According to PBE+D3, wurtzite MgTe (P63mc) (remark: without LO-TO splitting) has a top zone-centre optical mode of 264 cm^-1.
According to SevenNet-l3i5 (machine-learned potential), CaF2-type NiSi$_{2}$ (remark: without LO-TO splitting) has a top zone-centre optical mode of 274 cm^-1.
At the GGA-PBE level, layered hexagonal AlN (P6$_{3}$/mmc, No. 194) (started as P63/mmc) (remark: without LO-TO splitting) shows a top zone-centre optical mode of 677 cm^-1. Experiment gives AlN (F-43m) a highest zone-centre phonon of 646 cm⁻¹ (film, infrared spectroscopic ellipsometry).
At the GFN1-xTB (tight binding) level, hexagonal-diamond Ge (+1% uniaxial strain along [11-20]) (remark: without LO-TO splitting) shows a top zone-centre optical mode of 230 cm^-1. When unstrained Ge (4-layer polytype, P63/mmc) is measured, the highest zone-centre phonon is 299 cm⁻¹ (powder, Raman).
At the PBE+D3 level, ordered AlAs$_{0.75}$Sb$_{0.25}$ (Amm2, No. 38) (remark: without LO-TO splitting) shows a top zone-centre optical mode of 374 cm^-1.
According to PET-OMAD-S (machine-learned potential), C1 Hf1 N1 Ti1 (Cm, No. 8) (remark: without LO-TO splitting) has a top zone-centre optical mode of 708 cm^-1.
At the GFN1-xTB (tight binding) level, SnSi7 (P-43m) (+0.5% biaxial strain in the (001) plane) (remark: without LO-TO splitting) shows a top zone-centre optical mode of 439 cm^-1.
According to GGA-PBEsol, ordered Ga$_{0.5}$Al$_{0.5}$P (P3m1, No. 156) (remark: without LO-TO splitting) has a top zone-centre optical mode of 438 cm^-1.